Experimentally, NaO3Ta (Pnma) has a static permittivity of 113.8 (polycrystal, microwave measurement at 3.52 GHz). PBEsol gives pyrochlore NaO<sub>3</sub>Ta a static ε<sub>r</sub> of 89.
PET-OMat-S (machine-learned potential) predicts that SrGaAlS4 [P4/nbm] (remark: without LO-TO splitting) has a highest optical phonon frequency at Γ of 469 cm^-1.
r2SCAN+rVV10 gives Bi<sub>2</sub>GeSb<sub>2</sub>Se<sub>7</sub> [P-3m1] an E<sub>form</sub> of -0.3 eV atom⁻¹.
BEEF-vdW predicts that PtF4 [I41md] (+1.5% uniaxial strain along [110]) has a calculated E<sub>gap</sub> of 1.4 eV.
HSE06 predicts that Al<sub>5</sub>As<sub>4</sub>InP<sub>2</sub> [P3m1] (at p = 0.5 GPa) has a calculated minimum direct energy gap of 1.987 eV and a reciprocal of the direction-averaged inverse hole effective mass of 0.308 m_0.
LDA predicts that C10H6O6 [C2/c] (at 1.5 GPa) has an electron effective mass m* of 2.87 m_0.
LDA gives BiIn<sub>4</sub>S<sub>3</sub> [I4/mmm] (at p = 1.5 GPa) a N(E) within ~0.2 eV of E<sub>F</sub> of 0.366 states/eV per atom.
SevenNet-l3i5+D3(BJ) (machine-learned potential) predicts that C<sub>6</sub>Cl<sub>4</sub>S<sub>4</sub> [P2<sub>1</sub>/c] (+2.4% [001] uniaxial strain) (remark: doubtful: it relaxed to a cell whose proportions differ from the given one's by over 8%) has a cell volume per atom of 19 Å3/atom.
r2SCAN predicts that AsBiTe [Pnma] has a lattice constant a of 8.540 Å, a unit-cell parameter b of 4.065 Å, a lattice parameter c of 10.93 Å, a theoretical density of 7.200 g cm⁻³ and an average nearest-neighbor distance of 2.785 Å.
PET-MAD-S 1.6 (machine-learned potential) gives As<sub>2</sub>Ga<sub>5</sub>N<sub>2</sub>P [Imm2] an E<sub>form</sub> of -0.3 eV atom⁻¹.
r2SCAN gives Al<sub>2</sub>Co<sub>3</sub>Mn [P-3m1] (-1.5% [0001] uniaxial strain) a N(E) within ~0.4 eV of E<sub>F</sub> of 0.509 states/eV per atom, a spin polarisation near the Fermi level of 41.97 % and a maximum local spin moment of 2.920 Bohr magnetons.
DSH predicts that BiPSiZn [Cc] has a calculated E<sub>gap</sub> of 0.9 eV.
HSE06+D3 predicts that Br<sub>2</sub>ISn [C2/m] (-3% biaxial strain in (001), no Poisson relaxation) has a calculated minimum direct energy gap of 3.111 eV.
r2SCAN+D3(BJ) predicts that C<sub>3</sub>H<sub>5</sub>N<sub>9</sub> [P-1] (at p = 1.5 GPa) (remark: doubtful) has a reciprocal of the direction-averaged inverse hole effective mass of 4.746 m_0.
PBEsol+DMFT predicts that Co3PtCu4 [P2/m] has a largest local d moment surviving at long times in the paramagnet of 1.291 Bohr magnetons, a highest instantaneous on-site magnetic moment of the d electrons of 1.759 Bohr magnetons and a QP mass enhancement of 3.690.
optPBE-vdW gives AuSnSb [P4222] a calculated E<sub>gap</sub> of 0.0 eV.
HSE06 predicts that MoTi<sub>2</sub>Zn<sub>2</sub>Zr [Cmmm] has a cell volume per atom of 17 Å3/atom.
r2SCAN gives Ag<sub>2</sub>SrTe<sub>2</sub> [P-3m1] a cell volume per atom of 29 Å3/atom.
r2SCAN gives AgCuGa<sub>2</sub>W<sub>4</sub> [Pm] (biaxially strained by +3% in the (001) plane) a cell volume per atom of 16 Å3/atom.
r2SCAN+D3(BJ) gives STe<sub>7</sub>W<sub>4</sub> [Pm] (biaxially strained by +1.5% in the (001) plane) a cell volume per atom of 25 Å3/atom.
PET-OMat-S (machine-learned potential) predicts that Ba<sub>2</sub>Ge<sub>2</sub>NiO<sub>7</sub> [P-42<sub>1</sub>m] (remark: without LO-TO splitting) has a highest optical phonon frequency at Γ of 770 cm^-1.
PBEsol predicts that Sr5SSe4 [Immm] has a cell volume per atom of 29 Å3/atom.
AM05 gives F<sub>6</sub>NiRu [R-3] a N(E) within ~0.2 eV of E<sub>F</sub> of 0.530 states/eV per atom, a spin polarisation near the Fermi level of -99.38 % and a maximum local spin moment of 1.631 Bohr magnetons.
r2SCAN+D3(BJ) gives S [P2<sub>1</sub>/c] (remark: doubtful) an electron effective mass m* of 1.50 m_0.
When Cu0.3Ni0.7 (alloy) is measured, the saturation moment per atom is 0.17 μB (150 K, 23.4 nm thick film, at 4.5 kOe, polarized neutron reflectometry). LDA gives Ni7Cu3 [C2/m] a net spin moment of 0.3 Bohr magnetons per atom.
PBEsol+D3 gives C<sub>10</sub>H<sub>12</sub>N<sub>4</sub>O<sub>5</sub>S [P1] (remark: doubtful) an electron effective mass m* of 8.97 m_0.
As measured, Ca2CuO3 (Immm) at ambient pressure has a volume of 12.56 Å³/atom (diffraction). PBEsol predicts that Ca<sub>2</sub>CuO<sub>3</sub> [Immm] (at p = 5 GPa) has a cell volume per atom of 12 Å3/atom.
PET-OMat-S (machine-learned potential) predicts that TiRu4Al3 [P4/mmm] (remark: without LO-TO splitting) has a highest optical phonon frequency at Γ of 334 cm^-1.
HSE06 predicts that CaN<sub>2</sub>O<sub>8</sub>Ti [C2/m] has an average N-site bond length (4 nearest neighbors) of 1.357 Å.
mBEEF gives Al<sub>5</sub>Ir<sub>3</sub>Pt<sub>2</sub> [P4/mmm] (in the Pt<sub>2</sub>Ni<sub>3</sub>Al<sub>5</sub> lattice) a N(E) within ~0.2 eV of E<sub>F</sub> of 0.377 states/eV per atom.
PBEsol gives Mg<sub>6</sub>O<sub>8</sub>Sn [Fm-3m] an E<sub>form</sub> of -2.6 eV atom⁻¹.
WC+SOC predicts that Sc3Zn4Si2 [P-62m] has a N(E) within ~0.2 eV of E<sub>F</sub> of 0.372 states/eV per atom.